formula & space group & system & functional & remark & result & experimental value \\
\hline
CaMn$_2$O$_3$ & Cmmm, orthorhombic & on the lattice of CaCu2O3 & r2SCAN+rVV10 & - & theoretical VBM–CBM gap 0.00 eV & - \\
Mn$_3$Fe$_3$Pt$_2$Ni$_2$ & P4mm, tetragonal & at 3 GPa & HSE03 & - & DOS within ~0.2 eV of E$_F$ 0.337 states/eV per atom; spin polarization P close to the Fermi level -32.00 %; largest single-site spin moment (m$_{max}$) 4.053 μB & - \\
Pu & Fddd & +1.2% biaxial strain in the (010) plane & DFT (r2SCAN) & doubtful & softest optical mode frequency at q = 0 (negative if unstable) 116.7 1/cm & - \\
FeGaIn & Pmmm, orthorhombic & - & MACE-MPA-0 (machine-learned potential) & - & bulk modulus 85 GPa & - \\
C$_{15}$H$_{10}$O$_2$ & P$\bar{1}$, triclinic & at 1.5 GPa & HSE06+D3 & - & lattice parameter along the a axis 3.657 Å; unit-cell parameter b 9.133 Å; c-axis lattice parameter 14.46 Å; theoretical density 1.576 g/cc; average nearest-neighbor distance 1.146 Å; shortest C nearest-neighbour distance 1.077 Å & C15H10O2 (P-1): a = 3.89, b = 9.384, c = 14.852 Å (single crystal, 296 K, single-crystal X-ray diffraction, on the paper's own axes) \\
Cd4La3GdPd8 & R-3m & - & DFT-PBEsol & - & ΔH$_f$ -0.64 eV per atom & - \\
Li$_2$TiF$_6$ & P4$_2$/mnm, tetragonal & +2.4% biaxial strain in the (100) plane & hybrid DFT (HSE06) & doubtful: the cell may not be fully relaxed & theoretical lowest direct band-gap energy E$_{dir}$ 6.700 eV & - \\
ZrMnGe & P$\bar{6}$2m, hexagonal & - & PET-OMat-S (machine-learned potential) & - & mean atomic volume 16.4 Å^3/atom & - \\
Ni$_2$CuIn & P4/mmm, tetragonal & - & DFT (r2SCAN) & - & bulk modulus 161 GPa & - \\
ordered Cd$_{0.75}$Zn$_{0.25}$S$_{0.5}$Te$_{0.5}$ & Pmm2, orthorhombic & - & WC & doubtful: it includes the strain energy of another functional's geometry & ΔH$_f$ -0.49 eV per atom & - \\
SbGaH$_6$ & Fm$\bar{3}$m, cubic & - & DFT (LDA) & - & DOS within ~0.2 eV of E$_F$ 0.108 states/eV per atom & - \\
Pb$_4$Ge$_7$C$_5$ & Pm, monoclinic & at 5 GPa & DFT-PBEsol & - & mean atomic volume 17.8 Å^3/atom & - \\
NaAgI6 & P-1 & +0.75% biaxial strain in the (001) plane & AM05 & doubtful: it relaxed to a cell whose proportions differ from the given one's by over 8% & theoretical lowest direct band-gap energy E$_{dir}$ 0.379 eV & - \\
PbHfSiO$_5$ & C2/c, monoclinic & -0.75% biaxial strain in the (100) plane & DFT-PBEsol & - & theoretical lowest direct band-gap energy E$_{dir}$ 3.555 eV & - \\
V7Pd9 & I4/mmm & - & PBEsol+DMFT & - & max. long-lived d moment (PM state) 0.793 μB; largest instantaneous d-electron local moment 2.143 μB; m*/m$_{band}$ 1.612 & - \\
CaPdSn$_6$ & P4/mmm, tetragonal & - & AM05 & - & theoretical VBM–CBM gap 0.00 eV & - \\
Zr$_4$HfMoN$_6$ & C2/m, monoclinic & - & PET-OMat-S (machine-learned potential) & - & bulk modulus 152 GPa & - \\
Al$_6$PAs$_5$ & R3, rhombohedral & - & PBE0 & - & theoretical lowest direct band-gap energy E$_{dir}$ 3.296 eV; median of the optical transition energies 5.917 eV & - \\
HfSnPt2S8 & P2/m & -2% biaxial strain in the (001) plane & HISS+SOC & - & theoretical lowest direct band-gap energy E$_{dir}$ 2.219 eV & - \\
Y$_4$SnTe$_4$ & C2/m, monoclinic & -1.5% biaxial strain in the (100) plane & AM05 & - & DOS within ~0.2 eV of E$_F$ 0.142 states/eV per atom & - \\
ordered Cd$_{0.625}$Mg$_{0.375}$S$_{0.875}$Te$_{0.125}$ & Cm, monoclinic & - & hybrid DFT (HSE06) & - & lattice parameter along the a axis 14.46 Å; unit-cell parameter b 8.346 Å; c-axis lattice parameter 6.759 Å; theoretical density 4.018 g/cc; average nearest-neighbor distance 2.506 Å; angle between the a and c axes of the conventional cell 90.24 deg & - \\
CuZnGaSe$_3$ & P1, triclinic & Cm order with 71% unlike pairs & DFT-PBEsol & doubtful: the gap is so narrow that the bands may be crossed or inverted & theoretical VBM–CBM gap 0.05 eV & - \\
Ti$_3$Co$_5$Al$_2$ & P4/mmm, tetragonal & +1.2% biaxial strain in the (001) plane & PBEsol+DMFT & - & max. long-lived d moment (PM state) 0.502 μB; largest instantaneous d-electron local moment 1.604 μB; m*/m$_{band}$ 1.549 & - \\
ordered Zr$_{0.5}$Ti$_{0.5}$SnSe & P4mm, tetragonal & at 3 GPa & MACE-MPA-0 (machine-learned potential) & - & mean atomic volume 21.0 Å^3/atom & - \\
FeIn2SnO6 & R-3 & no spin & PBEsol+U & - & theoretical VBM–CBM gap 0.00 eV & - \\
Y$_2$MnZn$_4$Ga$_3$ & P$\bar{4}$m2, tetragonal & - & PET-OMat-S (machine-learned potential) & - & shear modulus (VRH average) 36.94 GPa; Young's modulus (Voigt–Reuss–Hill average) 95.14 GPa; c$_{11}$ 110.5 GPa; c$_{12}$ 48.83 GPa; c$_{13}$ 60.29 GPa; c$_{33}$ 114.9 GPa & - \\
CoCu$_5$ & C2/m, monoclinic & - & OFR2 & doubtful: it includes the strain energy of another functional's geometry & ΔH$_f$ 0.10 eV per atom & - \\
MgZrCoIn & F-43m & - & DFT-PBEsol & - & theoretical VBM–CBM gap 0.41 eV & - \\
Pd$_4$Cu$_3$Pb & I4/mmm, tetragonal & - & DFT-PBEsol & - & mean atomic volume 14.4 Å^3/atom & - \\
TiNb$_2$Cd & P4$_2$/mmc, tetragonal & - & AM05 & - & DOS within ~0.2 eV of E$_F$ 1.388 states/eV per atom & - \\
Co$_6$N & P$\bar{3}$1m, trigonal & - & DFT (r2SCAN) & - & DOS within ~0.2 eV of E$_F$ 0.811 states/eV per atom; spin polarization P close to the Fermi level -54.60 %; largest single-site spin moment (m$_{max}$) 1.848 μB & - \\
Fe$_3$Ir & P6$_3$/mmc, hexagonal & +3% biaxial strain in the (0001) plane & DFT (r2SCAN) & - & mean atomic volume 11.5 Å^3/atom & - \\